Calculated properties

| Crystal | Space group | Case | measured | Method | Remark | Result |
|---|---|---|---|---|---|---|
| BeSi$_2$P$_2$ | I4$_1$/amd | - | - | r2SCAN | - | modulus of elasticity in shear 72.1 GPa; Young's modulus (Y) 174 GPa |
| NbF$_4$ (niobium tetrafluoride) | I4/mmm | - | - | r2SCAN+rVV10 | - | total magnetic moment per atom 0.00 μ_B/atom |
| Sc$_2$ZrAs$_2$Se$_2$ | P2$_1$/m | - | - | r2SCAN+rVV10 | - | cell volume per atom 22.7 Å3/atom |
| LaRu$_2$AsP | P4/nmm | - | - | r2SCAN | - | modulus of elasticity in shear 59 GPa; Young's modulus (Y) 152 GPa |
| MnF$_2$ (manganese difluoride) | Pa$\bar{3}$ | - | - | r2SCAN+U | - | maximum altermagnetic spin splitting 0.06 eV; mean altermagnetic band splitting 0.011 eV; E(lowest non-altermagnetic order) − E(lowest altermagnetic order) 0.1 meV per magnetic atom |
| ZrCu | Pm$\bar{3}$m | - | - | r2SCAN | - | maximum local magnetic moment 0.41 μB; magnetization 0.26 T; magnitude of the spin polarization at the Fermi level 3 % |
| orthorhombic manganese orthovanadate | - | - | - | r2SCAN+U | - | E$_{form}$ -2.30 eV/atom |
| Lu$_5$Sn$_3$ | P6$_3$/mcm | - | - | r2SCAN | - | E$_{form}$ -0.74 eV/atom |
| mullite-type Bi$_2$Al$_4$O$_9$ | - | - | density = 6220 kg/m³, or 6.22 g/cm³ | r2SCAN | - | theoretical density 6.21 g cm⁻³; signed distance to the hull of all other phases (positive above) -28 meV/atom; cohesive energy (E$_{coh}$) 5.63 eV/atom |
| orthorhombic Cu2GeSe3 | Imm2 | - | band gap = 0.78 eV | HSE06 | - | calculated minimum direct energy gap 0.11 eV |
| Ti$_2$NbAl | Fm$\bar{3}$m | - | - | r2SCAN | - | theoretical density 5.35 g cm⁻³; signed distance to the hull of all other phases (positive above) 54 meV/atom; cohesive energy (E$_{coh}$) 5.09 eV/atom; density of states at the Fermi level 0.84 per eV per atom |
| Ca$_4$SmO(BO$_3$)$_3$ (samarium calcium oxyborate) | Cm | - | volume = 12.76 Å³/atom (diffraction) | PBE | - | cell volume per atom 12.9 Å3/atom |
| HfNb2N2 | R-3m | - | - | PBE | - | calculated bandgap energy 0.00 eV |
| Li2SrSiS4 | I-42m | - | band gap = 3.94 eV (powder, 295 K, diffuse reflectance) | DD-r2SCANH with spin-orbit coupling | - | calculated bandgap energy 4.63 eV |
| LiCrVSe$_3$ | R$\bar{3}$ | - | - | r2SCAN+rVV10 | - | cell volume per atom 17.9 Å3/atom |
| MoSeI | F-43m | - | - | r2SCAN+rVV10 | - | theoretical density 6.87 g cm⁻³; signed distance to the hull of all other phases (positive above) -5 meV/atom; cohesive energy (E$_{coh}$) 3.99 eV/atom |
| GaVMo2O6 | R-3, no. 148 | - | - | r2SCAN+U | the magnetic order is undecided | total magnetic moment per atom 0.00 μ_B/atom |
| La$_3$Sn$_2$Si | C2/c | - | - | r2SCAN | - | theoretical density 6.25 g cm⁻³; signed distance to the hull of all other phases (positive above) 44 meV/atom; cohesive energy (E$_{coh}$) 4.67 eV/atom; density of states at the Fermi level 0.73 per eV per atom |
| Li$_4$Zn$_3$O$_5$ | I$\bar{4}$m2 | - | - | PBE | - | modulus of elasticity in shear 51 GPa; Young's modulus (Y) 130 GPa |
| YCo$_3$OsB$_4$ | Pc | spin-unpolarized | - | r2SCAN | - | E$_{form}$ -0.44 eV/atom |
| RbVBr$_3$ | P6$_3$/mmc | - | - | r2SCAN+U | - | total magnetic moment per atom 0.00 μ_B/atom |
| WRu2B | C2/m | - | - | r2SCAN | - | E$_{form}$ -0.22 eV/atom |
| Ag3TaTe4 | P-43m | - | - | HSE06 | - | calculated minimum direct energy gap 2.35 eV; theoretical density 6.10 g cm⁻³; signed distance to the hull of all other phases (positive above) -67 meV/atom |
| K$_2$Mn$_3$F$_{12}$ | C222 | - | - | r2SCAN+U | - | maximum local magnetic moment 3.36 μB; magnetization 0.51 T; lowest energy among non-FM spin configurations, referenced to FM 8 meV per magnetic atom |